DFT results

With HSE03, we obtain for Ba2Sr6Au (111) (Fm-3m, #225) (7.0 Å thick) a calculated band gap Eg of 0.0 eV.
With HSE06, we obtain for Ag substituting for Au (next to 4 Al, 1 Au and 5 Mn) in Mn2Au3Al (P4mm) (1 in 12) (remark: doubtful: it includes the strain energy of another functional's geometry) an energy of substitution of 0.8 eV.
Calculations on Ba3ZrRu2O9 (P6_3/mmc, #194) with r2SCAN+rVV10 yield a formation energy per atom of -2.6 eV/atom.
With HSE06, we obtain for In2Sn5 (100) (Immm, #71) (8.5 Å thick) (remark: doubtful) a N(E) within ~0.2 eV of EF of 0.299 states/eV per atom.
Calculations on a neutral Sn-on-Si antisite (site 7 of 7) in Sn8Si7C (P1) (32-atom cell, from the pure elements) with LDA yield a formation energy E_f of 0.3 eV.
With r2SCAN, we obtain for NbSn2 (I4/mmm) a volume per atom of 21 Å^3/atom. Experimentally, NbSn2 (Fddd) has a volume of 22.19 Å³/atom (diffraction).
With PBEsol, we obtain for ZrRuPdGa (100) (I-4m2, #119) (4.2 Å thick) a N(E) within ~0.2 eV of EF of 0.646 states/eV per atom.
Calculations on the (110) surface of rutile TiO2 (P42/mnm) (6.5 Å film) with SCAN (remark: doubtful: it includes the strain energy of another functional's geometry) yield a specific surface energy of 0.6 J m-2. As measured, TiO2 (rutile, P42/mnm) has a mean surface energy of 2.2 J/m² (surface enthalpy).
With OFR2, we obtain for Ga substituting for Cu in Cu (Fm-3m) (1 in 27) (remark: doubtful: it includes the strain energy of another functional's geometry) an energy of substitution of -0.5 eV.
Calculations on Ga2Al3N5 (I-4m2, #119) with HSE06 yield a calculated largest spacing between adjacent energy levels near the Fermi level of 4.253 eV and a calculated energy of the lowest unoccupied state relative to the highest occupied state of 4.253 eV. Measurements on Ga2Al3N5 (alloy, P63mc) find a band gap of 5.0 eV (film, 10 K, band-edge photoluminescence peak).
With OFR2, we obtain for CrCoNi2S4 (P-42m, #111) a N(E) within ~0.4 eV of EF of 0.602 states/eV per atom, a spin polarization around the Fermi energy of -15.05 % and a largest single-site spin moment (m_max) of 1.502 μ_B.
With PBEsol+DMFT, we obtain for Mn3VCr3Ru (Pmmm, #47) a maximum dynamically screened moment of a d shell in the paramagnetic state of 1.869 μ_B and a largest instantaneous d-shell moment m_inst of 2.607 μ_B.
Calculations on BaSr2TeS2 (Cc, #9) with r2SCAN yield a bulk modulus B of 41 GPa.
Calculations on neutral Va_Hg in BeHgS2 (R3m, #160) (28-atom supercell) with r2SCAN+rVV10 yield a calculated largest spacing between adjacent energy levels near the Fermi level of 1.307 eV and a calculated energy of the lowest unoccupied state relative to the highest occupied state of 0.000 eV.
With r2SCAN+rVV10, we obtain for the (001) surface of AuBiAs (P213) (13.1 Å film) a workfunction of 4.4 eV.
With PBEsol, we obtain for neutral Va_Mo (site 2 of 4) in W5Mo7 (P2/m, #10) (in the tungsten-rich limit, using a cell of 24 atoms) a formation energy E_f of 3.3 eV.